Simulation summary

CaF2 (Fm-3m), +1% uniaxial strain along [110]; SevenNet-l3i5 (machine-learned potential); energy relative to the unstrained structure: 0.362 meV per atom; σ_uniaxial (tensile > 0): 0.829 GPa
Ta₃Ru intermetallic (Fm-3m); vdW-DF-cx; average DOS within approximately ±0.2 eV of the Fermi level: 0.591 states/eV per atom; average Fermi velocity: 5.190 10⁵ m/s; energy relative to the P4/mmm phase: 54.03 meV per atom
NbPt₂ intermetallic (Immm); DFT (LDA); theoretical band-gap energy: 0.00 eV
ZnSe (zinc selenide), under uniaxial strain of +3% in the [111] direction; DFT-r2SCAN; energy relative to the unstrained structure: 6.313 meV per atom; σ_uniaxial (tensile > 0): 3.103 GPa
PdPt₃Ag₄ intermetallic (C222); PET-MAD-S 1.6 (machine-learned potential); bulk modulus B0: 147 GPa
GaN (gallium nitride), +1% equibiaxial strain in (11-20); DFT-PBEsol; atomic volume: 11.5 Å³/atom [measured: unstrained GaN (P63mc): volume = 11.52 Å³/atom (diffraction)]
alpha-As₂Te₃ (C2/m); HSE06+D3; theoretical Eg^dir: 0.851 eV [measured: band gap = 1.0 eV (298 K)]
RbK₃I₄Br₂Cl₂ (P1); MGGAC (remark: doubtful); harmonic mean of the directional hole effective masses: 2.187 m_e